DFT results

Sn3PbGe4Si4 [P1] | DFT (PBE) (remark: doubtful: it includes the strain energy of another functional's geometry) | enthalpy of formation: 0.15 eV per atom
MoP2 [Cmc21] | DFT (PBEsol) | enthalpy of formation: -0.63 eV per atom
HfPtS2Te2 [Pm] | RPBE (remark: doubtful: it includes the strain energy of another functional's geometry) | enthalpy of formation: -0.62 eV per atom
SnSi3C2Ge2 [R3m] | DFT (r2SCAN) (remark: doubtful: it includes the strain energy of another functional's geometry) | enthalpy of formation: 0.38 eV per atom
ordered Hf0.75Zr0.25Se1.75Te0.25 [Cm], sheet, 1 layer | PBE+D3(BJ) | enthalpy of formation: -1.16 eV per atom
AsGa6Sb5 [Cm] | DFT (r2SCAN) | enthalpy of formation: -0.25 eV per atom
ordered GaAs0.2Sb0.8 [I-4m2] | revPBE (remark: doubtful: it includes the strain energy of another functional's geometry) | enthalpy of formation: -0.21 eV per atom
Al4CoNiRh2 [P4/mmm] | DFT (LDA) (remark: doubtful: it includes the strain energy of another functional's geometry) | enthalpy of formation: -0.86 eV per atom
Sc2O3 [C2/m] | PW91 (remark: doubtful: it includes the strain energy of another functional's geometry) | enthalpy of formation: -3.57 eV per atom; vs expt.: Sc2O3 (cubic, Ia-3): formation enthalpy -3.9556 eV/atom (298 K)
L12 AgAu3 | AM05 (remark: doubtful: it includes the strain energy of another functional's geometry) | enthalpy of formation: -0.04 eV per atom
RbSb2S4 [P-1] | rSCAN (remark: doubtful: it includes the strain energy of another functional's geometry) | enthalpy of formation: -0.61 eV per atom
ordered In0.5Al0.25Ga0.25Se, sheet | DFT (r2SCAN) | enthalpy of formation: -0.64 eV per atom
AlCo2Cu [C2/c] | MACE-MPA-0 (machine-learned potential) | enthalpy of formation: -0.11 eV per atom
ordered WS0.5Se1.5 [P2/m] | rev-vdW-DF2 (remark: doubtful: it includes the strain energy of another functional's geometry) | enthalpy of formation: -0.64 eV per atom
Ge2N2O [Cmc21] | AM05 (remark: doubtful: it includes the strain energy of another functional's geometry) | enthalpy of formation: -0.63 eV per atom
In6S3Se2Te [Cm] | r2SCAN+D4 | enthalpy of formation: -0.66 eV per atom
Janus PtSSe [P3m1], sheet, 1 layer | DFT (r2SCAN) (remark: doubtful: it includes the strain energy of another functional's geometry) | enthalpy of formation: -0.43 eV per atom
CNbTi [P3m1] | DFT (PBEsol) | enthalpy of formation: -0.61 eV per atom
Fe2Ni3Pt3 [P4mm] | vdW-DF-cx (remark: doubtful: it includes the strain energy of another functional's geometry) | enthalpy of formation: -0.11 eV per atom
Zn5S4Se [Imm2] | DFT (PBEsol) | enthalpy of formation: -0.78 eV per atom
NbS8Sn3 [P-3m1], sheet, 1 layer | PET-MAD-S 1.6 (machine-learned potential) (remark: doubtful: it includes the strain energy of another functional's geometry) | enthalpy of formation: -0.64 eV per atom
Heusler Ag2InLi | DFT (PBE) | enthalpy of formation: -0.23 eV per atom
CuSn4 [Ccce] | DFT (PBE) (remark: doubtful: it includes the strain energy of another functional's geometry) | enthalpy of formation: 0.04 eV per atom
BiSbSc2Se2Te4, sheet | PET-OMAD-S (machine-learned potential) | enthalpy of formation: -0.77 eV per atom
ordered SnS0.5SeTe0.5 [Pm] | r2SCAN+rVV10 (remark: doubtful: it includes the strain energy of another functional's geometry) | enthalpy of formation: -0.39 eV per atom
LiO3Ta [C2/m] | MACE-MPA-0 (machine-learned potential) | enthalpy of formation: -2.82 eV per atom; vs expt.: LiO3Ta (rhombohedral, R3c): formation enthalpy -1416 kJ/mol (powder, 298 K, oxide melt solution calorimetry with thermochemical cycle)
La3O6Sc [R3] | DFT (r2SCAN) (remark: doubtful: it includes the strain energy of another functional's geometry) | enthalpy of formation: -3.72 eV per atom
rock-salt SnTe [Fm-3m] | SCAN (remark: doubtful: it includes the strain energy of another functional's geometry) | enthalpy of formation: -0.21 eV per atom; vs expt.: formation enthalpy -61.1 kJ/mol, or -0.317 eV/atom (cubic)
Sn2PtS4Se2 [C2/m], sheet, 1 layer | PBE+D3(BJ) | enthalpy of formation: -0.40 eV per atom
LaCu2 [P6/mmm] | SevenNet-0 (machine-learned potential) | enthalpy of formation: -0.23 eV per atom
Li5Mg [P-6m2] | PET-OMAD-S (machine-learned potential) | enthalpy of formation: -0.01 eV per atom
ordered Al1.5In0.5NAs [P3m1] | DFT (PBE) | enthalpy of formation: -0.35 eV per atom